Calculated properties

Li2ZrHgCd2 (P4/mmm) by r2SCAN => density 7.78 g/cm³, energy above competing phases 21 meV/atom, cohesive energy 2.15 eV/atom, states at Fermi level 0.51 per eV per atom
Hg2Mo2O7 (P-1) by r2SCAN with independent particles and HSE06's gap, where absorption reaches 1 per μm => photon energy at which absorption reaches 1 per μm 3.25 eV
zirconium tetrachloride (C2/m) by derived from perturbation theory for the dielectric response (r2SCAN) => largest principal refractive index 1.90, largest principal Born charge of Zr 5.61 e
Sc3Ir3GeP2 (P-62m) by r2SCAN => phonon-limited resistivity at 300 K along the best direction 15.10 μΩ cm, ratio of the highest to the lowest resistivity by direction 8.05, phonon-limited resistivity at 77 K by Ziman's formula in r2SCAN 5.70 μΩ cm, rise of the phonon-limited resistivity with temperature at 300 K in r2SCAN 0.37 % per K, Drude lifetime of the electrons at 300 K in r2SCAN 11.0 fs, plasma energy in r2SCAN 3.50 eV
lead carbonate (R-3c) by HSE06 (remark: without LO-TO splitting) => highest zone-center phonon 1444 cm-1 [measured: PbCO3 (Pnma): highest zone-centre phonon = 1477 cm⁻¹ (298 K, Raman spectroscopy)]
Pd(NH<sub>2</sub>)<sub>2</sub> (Immm) by HSE06 => computed band gap 4.18 eV
TcIrPtBe (P4mm) by r2SCAN => volume 12.7 Å³/atom
URuGe (Pnma) by r2SCAN => formation energy -0.54 eV/atom